{"compound": "Ga2SiO5", "space_group": "Pnma, orthorhombic", "method": "r2SCAN", "longest Si bond length in the first coordination shell [angstrom]": 1.647}
{"compound": "Mg4HfSiO8", "space_group": "P3m1, trigonal", "method": "PBEsol", "average volume per atom [Å³ per atom]": 11.4}
{"compound": "Hf3RhCo4Ir4", "space_group": "P2/m, monoclinic", "method": "PET-OMat-S (machine-learned potential)", "remark": "without LO-TO splitting", "highest optical phonon frequency at Γ [cm-1]": 215}
{"compound": "MoNi4", "space_group": "I4/m, tetragonal", "method": "HSE06", "electronic DOS in a window of about ±0.2 eV centered on the Fermi energy [states/eV per atom]": 0.616, "VRH shear modulus G [GPa]": 93.53, "E_VRH [GPa]": 248.9, "C11 [GPa]": 341.6, "C12 [GPa]": 180.8, "C13 [GPa]": 209.0, "experiment": "Ni0.8Mo0.2 (alloy, Fm-3m): Young's modulus = 189 GPa (film, electrodeposited, 29 wt% Mo, about 6 nm grains, nanoindentation)"}
{"compound": "MgMn5Te6", "space_group": "P3m1, trigonal", "method": "SevenNet-0 (machine-learned potential)", "frequency of the lowest Γ-point optical mode (negative values denote imaginary frequencies) [cm-1]": 10.89}
{"compound": "MnCo", "space_group": "Cmmm, orthorhombic", "method": "PET-OMat-S (machine-learned potential)", "remark": "not the ground state", "bulk modulus B [GPa]": 129}
{"compound": "Ge2PbS3", "space_group": "P-3m1, trigonal", "method": "PET-OMAD-S (machine-learned potential)", "formation energy [eV/atom]": -0.35}
{"compound": "Rb2KHg3Sb2", "space_group": "R-3m", "method": "vdW-DF3-opt1", "electronic DOS in a window of about ±0.2 eV centered on the Fermi energy [states/eV per atom]": 0.873}
{"compound": "ReNiZn4Cd2", "space_group": "P4/mmm, tetragonal", "method": "MACE-MPA-0 (machine-learned potential)", "C44 [GPa]": 68.38, "polycrystalline Poisson's ratio ν (Hill average)": 0.342, "isotropic aggregate VP [km/s]": 4.129, "aggregate shear-wave velocity VS [km/s]": 2.022, "θD from elastic constants [K]": 272.9}
{"compound": "Y6RuO12", "space_group": "R-3, rhombohedral", "method": "LDA", "total magnetic moment per atom [μB per atom]": 0.11}
{"compound": "NbV3CN3", "space_group": "P3m1, trigonal", "system": "fixed NbMo3CN3 cell", "method": "r2SCAN", "theoretical bandgap energy [eV]": 0.00}
{"compound": "Y3CoAl3Si2", "space_group": "P-62m, hexagonal", "system": "sheared by +4.5% between the [0001] and [1-100] axes", "method": "PBEsol", "electronic DOS in a window of about ±0.2 eV centered on the Fermi energy [states/eV per atom]": 0.278, "strain energy Es [meV per atom]": 12.39, "stress in shear [GPa]": 4.817}
{"compound": "Ca2MnI6", "space_group": "R-3, rhombohedral", "method": "rev-vdW-DF2", "bulk modulus B [GPa]": 15}
{"compound": "NpCl3", "space_group": "P63/m", "method": "PBEsol", "average volume per atom [Å³ per atom]": 24.2, "experiment": "volume = 25.36 Å³/atom (diffraction)"}
{"compound": "TaAs", "space_group": "I41md", "system": "+5.4% shear strain between [110] and [001]", "method": "HSE06", "strain energy Es [meV per atom]": 14.48, "stress in shear [GPa]": 5.357}
{"compound": "Hf2PtSi2", "space_group": "C2/m, monoclinic", "method": "r2SCAN", "average volume per atom [Å³ per atom]": 16.6}
{"compound": "TiNi2Si6", "space_group": "P-3m1", "method": "RPA@r2SCAN", "formation energy [eV/atom]": -0.22}
{"compound": "InSbSnTe4", "system": "two-dimensional crystal", "method": "MS2", "theoretical minimum direct energy gap [eV]": 0.762}
{"compound": "RePd2Co", "space_group": "I4/mmm, tetragonal", "method": "r2SCAN", "frequency of the lowest Γ-point optical mode (negative values denote imaginary frequencies) [cm-1]": -50.11}
{"compound": "Hf4Mn", "space_group": "Ibam, orthorhombic", "system": "(001)-plane biaxial strain: -1%", "method": "PBEsol", "electronic DOS in a window of about ±0.2 eV centered on the Fermi energy [states/eV per atom]": 1.145, "spin polarization ratio near the Fermi energy [%]": -6.82, "largest local magnetic moment (spin contribution) [μB]": 0.451, "strain energy Es [meV per atom]": 2.054, "mean in-plane stress (negative in compression) [GPa]": -1.645}
{"compound": "Ag2Ir5", "space_group": "I4/mmm, tetragonal", "method": "PET-OMat-S (machine-learned potential)", "C44 [GPa]": 83.86, "polycrystalline Poisson's ratio ν (Hill average)": 0.294, "isotropic aggregate VP [km/s]": 4.355, "aggregate shear-wave velocity VS [km/s]": 2.352, "θD from elastic constants [K]": 314.3}
{"compound": "GaBSi4As2", "space_group": "I-4, tetragonal", "method": "HSE06", "remark": "doubtful: it includes the strain energy of another functional's geometry", "formation energy [eV/atom]": 0.00}
{"compound": "rock-salt gallium(III) antimonide", "method": "HSE06", "remark": "doubtful: it includes the strain energy of another functional's geometry", "formation energy [eV/atom]": 0.06, "experiment": "GaSb (F-43m): formation enthalpy = -41.8 kJ/mol (298 K)"}
{"compound": "L10 PtMn", "method": "HSE03", "theoretical bandgap energy [eV]": 0.00, "experiment": "band gap = 0 eV (metallic, no gap)"}